Mg₆ZnO₇ (R3̄m) by DFT (PBEsol) -> calculated band gap 3.47 eV
Y3InC (Pm-3m), -1.2% biaxial strain in the (110) plane by WC -> calculated band gap 0.00 eV
Li₃TlTe₃ (Pm3̄m), ε_biax = +1% in the (111) plane by DFT (r2SCAN) -> calculated band gap 0.00 eV
Hf₃RuN₂ (Cc) by DFT (LDA) -> calculated band gap 0.00 eV
Cu3Au5 (I4/mmm) by WC -> calculated band gap 0.00 eV
spinel magnesium orthogermanate, ε_biax = +1% in the (110) plane by HSE06@PBE -> calculated band gap 4.95 eV; vs experiment: Mg2GeO4 (spinel, Fd-3m): optical gap 5.1 eV (film, spectroscopic ellipsometry)
lithium orthogermanate (Li₄GeO₄) (Cmcm) by vdW-DF-cx -> calculated band gap 4.27 eV
Fe2CoCu (P2/m), +3.6% biaxial strain in the (001) plane, other dimensions held by DFT (LDA) -> calculated band gap 0.00 eV
Ge2SiN4 (Pm) by HSE06@PBE -> calculated band gap 4.68 eV
ordered Mg₀.₅Cd₀.₅S (R3m), ε_biax = -1.5% in the (101̄0) plane by HSE06@PBE -> calculated band gap 2.88 eV
ordered Rb₀.₅Li₀.₅Se (P6₃/mmc), in the unit cell of KLiSe₂ by HSE06@PBE -> calculated band gap 1.64 eV
niobium(V) oxide (Nb₂O₅) (Pbam) by DFT (r2SCAN) -> calculated band gap 3.04 eV; vs experiment: Nb2O5 (amorphous): band gap 3.4 eV
Cu₂NBr (C2), in the unit cell of Cu₂NCl by r2SCAN+D3(BJ) -> calculated band gap 0.00 eV
CaHgGeSe₃ (P6̄) by DFT (PBE) -> calculated band gap 0.67 eV
GeSnSSe (R3m) by GW (G0W0 from PBE) (remark: doubtful: the gap is so narrow that the bands may be crossed or inverted) -> calculated band gap 0.13 eV
HfZrO4 (I41/a) by HSE06@PBE -> calculated band gap 6.30 eV
Ti₃Mn₃InSb (Amm2) by optB88-vdW (remark: doubtful) -> calculated band gap 0.00 eV
MoSeTe, ultrathin sheet, in-plane uniaxial ε = +0.75%, ⊥ shortest lattice translation by rSCAN -> calculated band gap 1.30 eV
MgZn3O4 (P3m1) by DFT (LDA) -> calculated band gap 1.12 eV; vs experiment: MgZn3O4 (alloy, P63mc): band gap 3.83 eV (film, optical absorption)
GaIn5N6 (P3m1), +3% biaxial strain in the (11-20) plane, other dimensions held by DFT (r2SCAN) -> calculated band gap 0.00 eV
RbOH (P21/m), +0.75% biaxial strain in the (010) plane by hybrid DFT (HSE06) -> calculated band gap 4.94 eV
TiNiSi₂ (P4/mmm) by DFT (LDA) -> calculated band gap 0.00 eV
Ti5C2N3 (R-3m), -3% biaxial strain in the (0001) plane, other dimensions held by DFT (LDA) -> calculated band gap 0.00 eV
BaSrIrO₄ (I4mm), ε_biax = +0.8% in the (001) plane by vdW-DF-C09 -> calculated band gap 0.00 eV
K₂BiAsSnS₆ (P3), ε_biax = +3% in the (0001) plane by DFT (r2SCAN) -> calculated band gap 1.27 eV
ordered Cd₀.₇₅Zn₀.₂₅S (Cm), +2.4% [100] uniaxial strain by PBE+D3(BJ) -> calculated band gap 1.19 eV
Pb6CdSe7 (R-3m), on the lattice of Pb6ZnSe7 by BLYP -> calculated band gap 0.47 eV
HfPdTe₄ (P2/m) by DFT (PBEsol) -> calculated band gap 0.00 eV
diamond (carbon), ε_biax = +1% in the (111) plane by GW (G0W0 from PBE) -> calculated band gap 5.49 eV; vs experiment: C (diamond, Fd-3m): band gap 5.47 eV (undoped)
Ba2HgB2O6 (R-3m), at 12 GPa by HSE06@PBE -> calculated band gap 3.62 eV
Cs2CuAsCl6 (Fm-3m), on the lattice of Cs2CuAsBr6 by rSCAN -> calculated band gap 0.88 eV
In₂GaAs₂P₅ (R3m) by DFT (r2SCAN) -> calculated band gap 0.00 eV